InGaNSb [Pmn21] by DFT (PBEsol) → lowest optical-branch frequency at the BZ center (negative for an imaginary mode) 42.47 1/cm
AgAlTe2 [I-42d] by hybrid DFT (HSE06) → calculated largest energy gap near the Fermi level 2.112 eV, calculated energy gap between occupied and unoccupied states 2.112 eV [experiment: band gap 2.27 eV]
CaZnIn4, film with its surfaces parallel to the (110) planes, about 13 Å thick (on the ordered crystal's own axes), with Li for the outermost Ca by DFT (r2SCAN) → E_vac − EF 4.0 eV
Cu2GeSTe2 [Imm2] by vdW-DF3-opt1 → near-Fermi-level density of states (DOS, window half-width ≈ 0.2 eV) 0.275 states/eV per atom
CuFeSb [R3m] by DFT (r2SCAN) → net magnetic moment μ 0.9 μB/atom [experiment: CuFeSb (P4/nmm): saturation moment per atom 0.5667 μB (polycrystal, 2 K, SQUID magnetometry)]
ScCu5Ga7 [C2], neutral point defect C_i, 26-atom cell, from the pure elements by PET-OMat-S (machine-learned potential) → formation enthalpy 2.7 eV
rock-salt burnt lime, point defect Ag_Ca, 1 in 27 by DFT (r2SCAN) → substitution energy E_sub 6.6 eV
AcZnPO [P4/nmm], (100)-oriented surface, 18.3 Å film by DFT (PBEsol) → CBM depth below vacuum 3.0 eV
FeAl5 [Pmma], (001)-oriented surface, 13.9 Å film by DFT (LDA) (remark: doubtful: it includes the strain energy of another functional's geometry) → surface energy γ 1.5 J/m2
KLi2Sb [Pmmn], (010)-oriented surface, 14.0 Å film by HISS+SOC → calculated minimum direct band gap 1.689 eV
Ta4NbV2 [P21/m] by PET-OMat-S (machine-learned potential) → G_VRH 26.73 GPa, Hill Young's modulus EH 76.35 GPa, highest phonon frequency at q = 0 for the cell used in the calculation 202.3 1/cm, excess enthalpy over a mechanical mixture of R-3m Ta4Nb3 and R-3m Ta4V3 10.46 meV/atom, Poisson's ratio νH in the Hill approximation 0.428, isotropic aggregate VP 4.069 km s⁻¹
Ga2PSb [P3m1], (11-20)-oriented surface, 6.1 Å film by DFT (LDA) → IP 5.2 eV
L12-ordered Au3Cu, point defect Ga_Cu, 12.5% Ga by BLYP → near-Fermi-level density of states (DOS, window half-width ≈ 0.4 eV) 0.297 states/eV per atom
HfTiInN [P-3m1] by DFT (r2SCAN) → near-Fermi-level density of states (DOS, window half-width ≈ 0.4 eV) 0.421 states/eV per atom
Pd2Ga2Al, film with its surfaces parallel to the (10-10) planes, about 11 Å thick (on the ordered crystal's own axes), with Zn for the outermost Ga by DFT (PBEsol) → near-Fermi-level density of states (DOS, window half-width ≈ 0.2 eV) 0.421 states/eV per atom
Fe11Ge5 [Pm-3m], neutral point defect V_Ge (site 1 of 3), 32-atom cell by DFT (r2SCAN) → average displacement of first-nearest-neighbor atoms away from the defect site -0.065 Å, largest displacement magnitude among host-lattice atoms 0.065 Å